Simulation summary

rhombohedral copper iodide (R-3m)
functional: HSE06
calculated band gap: 2.97 eV
measured: CuI (F-43m): band gap 3.12 eV

BeTiF6 (Fm-3m)
functional: r²SCAN
formation energy: -3.50 eV per atom